Calculated properties

rhombohedral Ge3 Ni2 O8 (R3̄m); r2SCAN+U; largest site-resolved magnetic moment 1.69 μ_B; μ_0M_s 0.00 T; magnetic energy difference ΔE = E_other − E_FM (lowest-energy other order) -85 meV per magnetic atom
hexagonal B1 Gd3 O9 W1 (P6₃); r2SCAN (remark: the magnetic order is undecided); largest site-resolved magnetic moment 6.86 μ_B; μ_0M_s 0.48 T; magnetic energy difference ΔE = E_other − E_FM (lowest-energy other order) 0.0 meV per magnetic atom; vs experiment: ordered moment = 7 μB (for Gd, 0.4 K, SQUID magnetometry)
orthorhombic Cl1 Cu1 H6 N1 O6 Se2 (P2₁2₁2₁); r2SCAN+U; largest site-resolved magnetic moment 0.72 μ_B; μ_0M_s 0.00 T; magnetic energy difference ΔE = E_other − E_FM (lowest-energy other order) -8 meV per magnetic atom
tetragonal O4 Ru1 Sb1 (I4₁md); r2SCAN; largest site-resolved magnetic moment 0.56 μ_B; μ_0M_s 0.00 T; magnetic energy difference ΔE = E_other − E_FM (lowest-energy other order) -13 meV per magnetic atom
cubic Al1 Co6 Sc12 (Im3̄); r2SCAN; largest site-resolved magnetic moment 0.83 μ_B; μ_0M_s 0.03 T; abs(P(E_F)) 32 %; magnetic energy difference ΔE = E_other − E_FM (lowest-energy other order) 14 meV per magnetic atom
CrCo3 (P-6m2); r2SCAN; largest site-resolved magnetic moment 1.90 μ_B; μ_0M_s 1.13 T; abs(P(E_F)) 31 %; magnetic energy difference ΔE = E_other − E_FM (lowest-energy other order) 44 meV per magnetic atom
orthorhombic La1 Ni4 Rh1 (Cmmm); r2SCAN; largest site-resolved magnetic moment 0.62 μ_B; μ_0M_s 0.29 T; abs(P(E_F)) 51 %; magnetic energy difference ΔE = E_other − E_FM (lowest-energy other order) 7 meV per magnetic atom
hexagonal Al1 C1 Mn2 (P6₃/mmc); r2SCAN; largest site-resolved magnetic moment 2.34 μ_B; μ_0M_s 0.00 T; abs(P(E_F)) 0.00 %; magnetic energy difference ΔE = E_other − E_FM (lowest-energy other order) -31 meV per magnetic atom
orthorhombic O1 Re1 Sc3 (Cmcm); r2SCAN (remark: the magnetic order is undecided); largest site-resolved magnetic moment 0.04 μ_B; μ_0M_s 0.03 T; abs(P(E_F)) 24 %
3R-niobium(IV) selenide; r2SCAN+rVV10 (remark: the magnetic order is undecided); largest site-resolved magnetic moment 0.55 μ_B; μ_0M_s 0.15 T; abs(P(E_F)) 71 %; magnetic energy difference ΔE = E_other − E_FM (lowest-energy other order) 3 meV per magnetic atom
CaMn3Al9 (C2/m); r2SCAN; largest site-resolved magnetic moment 2.83 μ_B; μ_0M_s 0.00 T; abs(P(E_F)) 0.00 %; magnetic energy difference ΔE = E_other − E_FM (lowest-energy other order) -13 meV per magnetic atom
hexagonal Co2 In3 Sc3 Zn1 (P6̄2m); r2SCAN; largest site-resolved magnetic moment 1.54 μ_B; μ_0M_s 0.00 T; abs(P(E_F)) 0.00 %; magnetic energy difference ΔE = E_other − E_FM (lowest-energy other order) -10 meV per magnetic atom